r2SCAN meta-GGA predicts that Mg2CdZn3O6 in Cm (-1.5% uniaxial strain along [001]) has an electron effective mass of 0.25 m0. HSE06@PBE gives rutile MgF2 in P42/mnm (-1% biaxial strain in the (001) plane) a calculated electronic band gap of 9.2 eV. In the lab, unstrained MgF2 (P42/mnm) shows a band gap of 12.0 eV. DFT-LDA predicts that TaInSe₄ in P-6m2 (at 1 GPa) has a mean density of states in a window of roughly ±0.2 eV centred on E_F of 0.793 states/eV per atom. SevenNet-l3i5 (machine-learned potential) gives WZrN₂ in P-3m1 an incompressibility of 326 GPa. DFT-LDA gives Li2N2S3O3 in C2 (+2% uniaxial strain along [100]) a lattice parameter a of 9.392 Å, a lattice constant b of 5.094 Å, a lattice constant c of 6.211 Å, a volumetric mass density of 2.431 g/cm^3, an average distance from each atom to its closest neighbor of 1.529 Å and a distance from lithium to the closest atom in its first coordination shell of 1.986 Å. revTPSS predicts that Pd in Fm-3m has a mean density of states in a window of roughly ±0.2 eV centred on E_F of 2.080 states/eV per atom and an average Fermi velocity of 2.963 10⁵ m/s. vdW-DF-cx gives MgZnO2 in P3m1 a formation energy from the elements of -2.3 eV per atom. PET-MAD-S 1.6 (machine-learned potential) gives tetragonal perovskite TiPbO₃ a volume of 13 Å^3/atom. In the lab, it shows a volume of 12.68 Å³/atom (298 K, diffraction). DFT (PBE) gives ordered Ta₀.₅Nb₀.₅N in Fdd2 (remark: doubtful: it includes the strain energy of another functional's geometry) a configurational energy (Pmma ordering taken as zero) of -1.407 meV/atom. DFT (PBEsol) predicts that VHfS₄ in P-4m2 has a calculated electronic band gap of 0.0 eV. PBE+SOC predicts that cubic perovskite RbGeI₃ has a G_H of 9.80 GPa, a polycrystalline Young's modulus (Hill) of 24.84 GPa, a C11 of 39.83 GPa, a C12 of 6.78 GPa and a C44 of 6.81 GPa. PET-OMat-S+D3(BJ) (machine-learned potential) predicts that PHF₂ in P2₁2₁2₁ (-2.25% biaxial strain in the (001) plane, other dimensions held) has a total energy per atom referenced to zero strain of 1.293 meV/atom and an average in-plane stress (σ_xx + σ_yy)/2 (tensile > 0) of -0.756 GPa. DFT (PBE) predicts that ordered InTe₀.₅S₀.₅ in Ama2 has a calculated electronic band gap of 0.0 eV. DFT (PBEsol) gives Au4CuIn2Sn in Pmm2 (at 12 GPa) a mean density of states in a window of roughly ±0.2 eV centred on E_F of 0.302 states/eV per atom. PET-OMat-S (machine-learned potential) gives rocksalt PbTe (+2.4% biaxial strain in the (111) plane, other dimensions held) a total energy per atom referenced to zero strain of 10.01 meV/atom and an average in-plane stress (σ_xx + σ_yy)/2 (tensile > 0) of 1.773 GPa. MEAM (force field) gives Fe₂Mn in Fmmm (-1.6% biaxial strain in the (010) plane) a total energy per atom referenced to zero strain of 5.892 meV/atom and an average in-plane stress (σ_xx + σ_yy)/2 (tensile > 0) of -5.115 GPa. HSE06@PBE gives Al₃LuO₆ in R3 a calculated electronic band gap of 7.2 eV. DFT (PBEsol) predicts that BiK₄PCl₁₂ in R-3m has a volumetric mass density of 2.716 g/cm^3, an average distance from each atom to its closest neighbor of 2.597 Å, a lattice parameter a of 7.206 Å, a lattice constant c of 33.51 Å and a ⟨d⟩ from the P site to its 6 NNs of 2.160 Å. rev-vdW-DF2 gives ordered Mg₀.₇₅Zn₀.₂₅Se in R-3m an electron effective mass of 0.24 m0. DFT (PBE) predicts that cubic perovskite CdCsF₃ in Pm-3m has a static ε_r of 10. r2SCAN meta-GGA gives Al in Fm-3m (at 3 GPa) a volume of 15 Å^3/atom. In the lab, Al (Fm-3m) at ambient pressure shows a volume of 16.60 Å³/atom (diffraction). DFT (PBE) predicts that ordered Hf₀.₅Zr₀.₅O₂ in P-4m2 (at 4 GPa) has a lattice parameter a of 3.586 Å, a lattice constant c of 5.195 Å, a volumetric mass density of 8.297 g/cm^3, an average distance from each atom to its closest neighbor of 2.071 Å, a distance from oxygen to the closest atom in its first coordination shell of 2.065 Å and a maximum first-shell bond length around oxygen of 2.076 Å. DFT (PBEsol) gives NiSi₂ in Fm-3m a formation energy from the elements of -0.4 eV per atom. Experimentally, NiSi2 (Fm-3m) has a formation enthalpy of -86.5 kJ/mol (298 K). DFT (PBE) predicts that Sc₂CuInO₄ in P-6m2 (remark: without LO-TO splitting) has a highest Γ-point phonon frequency of 683 cm^-1. HSE06@PBE gives H₂O in Cmc2₁ a calculated E_g^dir of 7.561 eV. Experiment gives H2O (ice, P63/mmc) an optical gap of 7.4 eV (ultraviolet absorption edge). PET-OMat-S (machine-learned potential) gives Al₂Pt in Fm-3m (on the lattice of PtIn2) a G_H of 28.06 GPa, a polycrystalline Young's modulus (Hill) of 62.52 GPa, a C11 of 57.85 GPa, a C12 of 11.57 GPa, a C44 of 31.92 GPa and a VRH Poisson's ratio of 0.114. HSE06@PBE predicts that HfAl₂CaO₆ in Imm2 (on the lattice of SrAl2HfO6) has a calculated electronic band gap of 5.9 eV. DFT (PBE) predicts that IrCoGeSi in P21 (+0.75% uniaxial strain along [100]) has a maximum first-shell bond length around germanium of 3.010 Å and a mean ε_trans of -0.254 %. DFT (PBE) gives wurtzite ZnTe a volumetric mass density of 5.472 g/cm^3, an average distance from each atom to its closest neighbor of 2.668 Å, a lattice parameter a of 4.348 Å, a lattice constant c of 7.154 Å and a ⟨d⟩ from the Te site to its 4 NNs of 2.669 Å. In the lab, it shows a = 4.31, c = 7.09 Å (wurtzite, 298 K). In the lab, ZnTe (F-43m) shows a density of 5.7 g/cm³ (300 K). DFT (PBEsol) gives Cs2Sn2Cl3I3 in P-4m2 a volume of 40 Å^3/atom. SevenNet-0 (machine-learned potential) gives Ru₃VZr₂Si₃ in Amm2 (+2% biaxial strain in the (001) plane) a volume of 16 Å^3/atom. DFT (PBEsol) gives ordered Zn₀.₅Hg₀.₅Te in P4/mmm a volumetric mass density of 8.617 g/cm^3, an average distance from each atom to its closest neighbor of 2.922 Å, a lattice parameter a of 4.145 Å, a lattice constant c of 5.845 Å and a ⟨d⟩ from the Zn site to its 6 NNs of 2.928 Å.